CsNiF3 (cesium nickel fluoride) (Pm-3m) | PBE0 | largest spin moment on one atom: 1.743 μB [measured: CsNiF3 (P63/mmc): ordered moment 2.26 μB (for Ni, neutron diffraction)]
CoNi4Pt5 (P4/mmm) | PET-OMat-S (machine-learned potential) | bulk modulus: 202 GPa
LaPtO4 (P-1) | PET-OMat-S (machine-learned potential) | shear modulus (Hill average): 28.03 GPa | Young's modulus (Hill average): 75.11 GPa | Poisson's ratio (Hill average): 0.340 | longitudinal speed of sound in a polycrystal: 3.933 km/s | transverse speed of sound in a polycrystal: 1.937 km/s | elastic Debye temperature: 264.1 K
Cs2MnBr4 (cesium tetrabromomanganate(II)) (I4/mmm) | DD-RSH-CAM (remark: not the ground state) | net moment: 0.71 μB per atom
RhAu (I41/amd), on the lattice of RhNi | LDA | density of states within about 0.2 eV of the Fermi level: 1.399 states/eV per atom | mean Fermi velocity: 3.159 10⁵ m/s
Co4Si (I4/m), ferromagnetic (001) planes stacked antiferromagnetically | WC (remark: doubtful: it includes the strain energy of another functional's geometry) | energy relative to the ferromagnetic start: 2.99 meV per Co atom
In5N3As2 (C2) | PBEsol | energy of formation: 0.04 eV per atom
Ni2CoFeB4 (Pm) | MACE-MPA-0 (machine-learned potential) (remark: without LO-TO splitting) | top optical phonon: 719 cm⁻¹
chalcopyrite copper gallium sulfide (I-42d), (110)-plane biaxial strain: -1.2% | HSE06 | volume: 18.6 Å³ per atom [measured: unstrained CuGaS2 (I-42d): volume 18.72 Å³/atom (diffraction)]
ZnRhBa2Se6 (Fm-3m) | PBEsol | energy of formation: -0.80 eV per atom
ZnHg3Mg2S6 (P3m1) | B1WC | calculated smallest direct gap: 1.498 eV
Au3CuNi8 (P-6m2), at 6 gigapascals | r2SCAN | calculated band gap: 0.00 eV